Computed values

Task: estimate the r²SCAN+rVV10 result for a neutral Se vacancy defect (v_Se) in Sc2SiSe (Cmcm, orthorhombic).
Answer: vacancy-induced change in total magnetic moment 0.00 Bohr magnetons

Q: What does the study of a defect (r²SCAN, against HSE06's band edges, with one trapped carrier's self-interaction removed) give for substitutional C on the P site (C_P) in MgBeSi2P4 (I-4, tetragonal)?
A: The defect formation energy for a midgap Fermi level, minimized over the allowed atomic chemical potentials is 2.00 eV and the ΔHf of the defect at EF = E_VBM + Eg/2 on its energetically preferred site, in its most favorable growth limit is 2.00 eV.

Task: estimate the r²SCAN result for the (310) surface of SrRh4As12 (Im-3).
Answer: E_surf 0.8 J m⁻²

Task: estimate the r²SCAN result for HfCrSi (Pnma).
Answer: crystal density 9.04 g/cm³, decomposition energy (negative if stable) -27 meV per atom, crystal binding energy relative to isolated atoms 5.44 eV atom⁻¹ and total DOS at the Fermi energy 0.53 per eV per atom

Task: estimate the r²SCAN result for Ruddlesden-Popper Sr3Cr2O7.
Answer: K0 159 GPa

Q: What does r²SCAN+U, scaled to measurement give for spinel ZnGa2O4?
A: The r²SCAN+U emission energy Eem of Mn²⁺ is 2.47 eV.

Q: What does r²SCAN give for Bi3(Se2O5)(SeO3)3F (P21, monoclinic)?
A: The volume is 16 Å^3/atom.
Experiment gives it a volume of 15.92 Å³/atom (296 K, diffraction).

Q: What does r²SCAN give for the (30-31) surface of hexagonal WC?
A: The E_surf is 4.0 J m⁻².
Measurements on WC (P-6m2) find a mean surface energy of 2.8 J/m².

Task: estimate the r²SCAN result for the (310) surface of Zn3BeSe4 (P-43m) (remark: perhaps lowered by a distortion).
Answer: E_surf 0.6 J m⁻²

Task: estimate the r²SCAN+rVV10 result for the (101) surface of Hf3Cu2 (P42/mnm, tetragonal).
Answer: E_surf 2.0 J m⁻²

Task: estimate the PBEsol, harmonic result for ErCo2In (Pmma).
Answer: lowest non-acoustic phonon frequency at Γ using the PBEsol functional (negative values denote imaginary modes) 56 1/cm, highest Γ-point phonon frequency without LO-TO splitting (PBEsol) 259 1/cm, lowest phonon frequency at cell-doubling q-points (PBEsol, negative if imaginary) 34 1/cm, most negative imaginary-mode wavenumber calculated with the PBEsol functional (0 if none) 0 1/cm, ω_max (PBEsol phonons) 271 1/cm and ⟨ωph⟩ from PBEsol 138 1/cm

Q: What does HSE give for BaCu2O2 (I41/amd, tetragonal)?
A: The computed band-gap energy is 2.6 eV.